First-principles data

Task: estimate the r2SCAN result for Al₂Zn₂Ca (P4/nmm).
Answer: computed Eg 0.00 eV

Task: estimate the r2SCAN result for Fe₂CaSi₂ (I4/mmm).
Answer: a-axis lattice constant 3.852 Å and c-axis lattice parameter 10.51 Å
In the lab, Fe2CaSi2 (I4/mmm) shows a = 3.939 Å (powder X-ray diffraction).

Q: What does r²SCAN+D3(BJ)+SOC give for the AuCsSe₂S(001) surface (C2/c) (10.6 Å film)?
A: The electron affinity (EA) is 3.16 eV.

Q: What does MACE-MPA-0 (machine-learned potential) give for RhCoAs₂S₂ (P2₁)?
A: The bulk modulus B is 151 GPa.